Calculations on As substituting for Te (site 5 of 6) in MgZn5Te6 in P3m1 (1 in 18) with r2SCAN meta-GGA (remark: doubtful) yield a calculated widest DOS gap near the Fermi level EF of 1.667 eV. With PBE0-1/3, we obtain for a Cd atom occupying a Sc lattice site in ScInGaN3 in Cc (1 of 6 replaced) (remark: doubtful) a calculated widest DOS gap near the Fermi level EF of 2.311 eV. With DFT-LDA, we obtain for a Se atom occupying an O lattice site in RbPO2H2 in Pnma (1 of 16 replaced) a calculated widest DOS gap near the Fermi level EF of 3.972 eV and a calculated energy of the lowest unoccupied state relative to the highest occupied state of 3.972 eV. Calculations on Mg substituting for Li in LiO in C2/m (6.25% Mg) with DFT (PBEsol) (remark: doubtful) yield a calculated widest DOS gap near the Fermi level EF of 1.613 eV. When undoped LiO (P63/mmc) is measured, the optical gap is 3.0 eV (powder, 295 K, UV/Vis diffuse reflectance). With B3LYP, we obtain for zinc blende magnesium selenide in F-43m a calculated widest DOS gap near the Fermi level EF of 4.120 eV and a calculated energy of the lowest unoccupied state relative to the highest occupied state of 4.120 eV. Experimentally, it has a band gap of 4.05 eV (zinc blende, 300 K). With r²SCAN+rVV10, we obtain for a Lu atom occupying a Ba lattice site (6-fold site) in Ba3MoO6 in C2/m (1 of 12 replaced) a calculated widest DOS gap near the Fermi level EF of 2.075 eV and a calculated energy of the lowest unoccupied state relative to the highest occupied state of 0.000 eV. With DD-PBE0, we obtain for ordered Hf0.25Zr0.5Ti0.25O2 in C2/m a calculated widest DOS gap near the Fermi level EF of 4.325 eV and a calculated energy of the lowest unoccupied state relative to the highest occupied state of 4.325 eV. With HSE06 hybrid DFT, we obtain for a neutral S vacancy in WSeS (tungsten sulfoselenide) in P-6m2 (cell size N_atoms = 24) a calculated widest DOS gap near the Fermi level EF of 0.651 eV and a calculated energy of the lowest unoccupied state relative to the highest occupied state of 0.651 eV. In experiments on WSeS (P3m1), the optical gap is 1.84 eV (film, 1 layer, photoluminescence band centre). With DFT (PBEsol), we obtain for a Zn atom occupying an Al lattice site in CsAlF4 (cesium tetrafluoroaluminate) in P-62m (1 of 6 replaced) a calculated widest DOS gap near the Fermi level EF of 6.700 eV and a calculated energy of the lowest unoccupied state relative to the highest occupied state of 0.106 eV. With DD-r²SCANH, we obtain for a neutral Li-on-Co antisite in Na2LiCoH6 in P-3m1 (60-atom cell) (remark: doubtful) a calculated widest DOS gap near the Fermi level EF of 3.039 eV. Calculations on fluorite-type mercury(II) fluoride with HSEsol yield a calculated widest DOS gap near the Fermi level EF of 2.713 eV and a calculated energy of the lowest unoccupied state relative to the highest occupied state of 2.713 eV. With HSE06 hybrid DFT, we obtain for a Se atom occupying a Si lattice site in thortveitite-type indium disilicate (1 of 6 replaced) a calculated widest DOS gap near the Fermi level EF of 3.774 eV and a calculated energy of the lowest unoccupied state relative to the highest occupied state of 3.774 eV. Calculations on ordered WS0.5Se0.5Te in P3m1 with GW (G₀W₀@HSE06) yield a calculated widest DOS gap near the Fermi level EF of 0.992 eV and a calculated energy of the lowest unoccupied state relative to the highest occupied state of 0.992 eV. Calculations on a neutral O vacancy (site 5 of 5) in gamma-lead tetragermanate (cell size N_atoms = 28) with GW (G₀W₀@PBEsol) yield a calculated widest DOS gap near the Fermi level EF of 4.093 eV and a calculated energy of the lowest unoccupied state relative to the highest occupied state of 4.093 eV. Calculations on modified spinel magnesium orthosilicate with WC yield a calculated widest DOS gap near the Fermi level EF of 4.775 eV and a calculated energy of the lowest unoccupied state relative to the highest occupied state of 4.775 eV. Experimentally, Mg2SiO4 (Pnma) has an optical gap of 8.4 eV (optical absorption and reflectivity). Calculations on a S atom occupying a Te lattice site (site 4 of 4) in Mo3VSe4Te4 in P3m1 (x_S = 8.33%) with HISS yield a calculated widest DOS gap near the Fermi level EF of 0.412 eV, a calculated energy of the lowest unoccupied state relative to the highest occupied state of 0.412 eV, a net magnetic moment of the simulation cell (spin only) of 3 Bohr magnetons and a maximum spin magnetic moment on a single atom of 1.461 Bohr magnetons. Calculations on Pb3SnS4 in P21/m with mBEEF yield a calculated widest DOS gap near the Fermi level EF of 0.987 eV and a calculated energy of the lowest unoccupied state relative to the highest occupied state of 0.987 eV. Calculations on YAlO3 (yttrium orthoaluminate) in Pnma with HISS yield a calculated widest DOS gap near the Fermi level EF of 8.382 eV and a calculated energy of the lowest unoccupied state relative to the highest occupied state of 8.382 eV. Calculations on CsAuCdSe2 in C2/m with DD-r²SCANH+SOC yield a calculated widest DOS gap near the Fermi level EF of 3.295 eV and a calculated energy of the lowest unoccupied state relative to the highest occupied state of 3.295 eV. With optB88-vdW, we obtain for Se substituting for Cl (site 2 of 3) in Na4AgCl5 in C2/m (1 in 15) a calculated widest DOS gap near the Fermi level EF of 2.599 eV and a calculated energy of the lowest unoccupied state relative to the highest occupied state of 0.000 eV. With r2SCAN meta-GGA, we obtain for a Te atom occupying a Se lattice site in α-BiSeO3Cl (1 of 4 replaced) a calculated widest DOS gap near the Fermi level EF of 3.701 eV and a calculated energy of the lowest unoccupied state relative to the highest occupied state of 3.701 eV. Calculations on a neutral Cd vacancy in CdZn3Se2Te2 in Pmm2 (32-atom cell) with TASK yield a calculated widest DOS gap near the Fermi level EF of 1.621 eV. With HSE06 hybrid DFT, we obtain for a P atom occupying a S lattice site (site 2 of 3) in Sr2Hf3S8 in C2/m (1 of 16 replaced) a calculated widest DOS gap near the Fermi level EF of 1.477 eV, a calculated energy of the lowest unoccupied state relative to the highest occupied state of 1.477 eV, a net magnetic moment of the simulation cell (spin only) of 1 Bohr magnetons and a maximum spin magnetic moment on a single atom of 0.505 Bohr magnetons. With DD-r²SCANH, we obtain for a Cd atom occupying a Tl lattice site (site 1 of 4) in Tl4SiS4 in Cc (1 of 16 replaced) (remark: doubtful) a calculated widest DOS gap near the Fermi level EF of 1.244 eV. In experiments on undoped Tl4SiS4 (phase not stated), the band gap is 2.2 eV. Calculations on a neutral Ag vacancy in AgZn2GaO4 in I-42m (32-atom cell) with r²SCAN+SOC yield a calculated widest DOS gap near the Fermi level EF of 0.997 eV and a calculated energy of the lowest unoccupied state relative to the highest occupied state of 0.000 eV. Calculations on a W atom occupying an I lattice site (site 2 of 4) in NaAuI4O12 in P1 (1 of 8 replaced) with HSE06 hybrid DFT yield a calculated widest DOS gap near the Fermi level EF of 1.856 eV, a calculated energy of the lowest unoccupied state relative to the highest occupied state of 1.856 eV, a net magnetic moment of the simulation cell (spin only) of 1 Bohr magnetons and a maximum spin magnetic moment on a single atom of 0.550 Bohr magnetons. Experiment gives undoped NaAuI4O12 (P1) a band gap of 2.6 eV. Calculations on SrW2O6 in C2/m with GW (G₀W₀@r²SCAN) yield a calculated widest DOS gap near the Fermi level EF of 2.935 eV and a calculated energy of the lowest unoccupied state relative to the highest occupied state of 2.935 eV. With HSE03, we obtain for Sr4AuN2I in R-3m a calculated widest DOS gap near the Fermi level EF of 1.335 eV and a calculated energy of the lowest unoccupied state relative to the highest occupied state of 1.335 eV. Calculations on Sn substituting for Sb in Al3BP3Sb in Amm2 (1 in 4) with DFT (PBEsol) yield a calculated widest DOS gap near the Fermi level EF of 0.256 eV and a calculated energy of the lowest unoccupied state relative to the highest occupied state of 0.000 eV. Calculations on a neutral Zr vacancy in Mg2ZrO4 in C2/m (cell size N_atoms = 42) with HISS yield a calculated widest DOS gap near the Fermi level EF of 2.524 eV, a calculated energy of the lowest unoccupied state relative to the highest occupied state of 1.285 eV, a net magnetic moment of the simulation cell (spin only) of 4 Bohr magnetons and a maximum spin magnetic moment on a single atom of 0.820 Bohr magnetons. Calculations on a Cd atom occupying an Al lattice site in AlSb (aluminum antimonide) in Pa-3 (1 of 16 replaced) with LAK yield a calculated widest DOS gap near the Fermi level EF of 0.323 eV and a calculated energy of the lowest unoccupied state relative to the highest occupied state of 0.000 eV. In the lab, undoped AlSb (F-43m) shows a band gap of 1.6 eV (300 K). Calculations on wurtzite silicon carbide with HSE06 hybrid DFT yield a calculated widest DOS gap near the Fermi level EF of 3.165 eV and a calculated energy of the lowest unoccupied state relative to the highest occupied state of 3.165 eV. Experiment gives SiC (P63mc) a band gap of 3.2 eV (2H).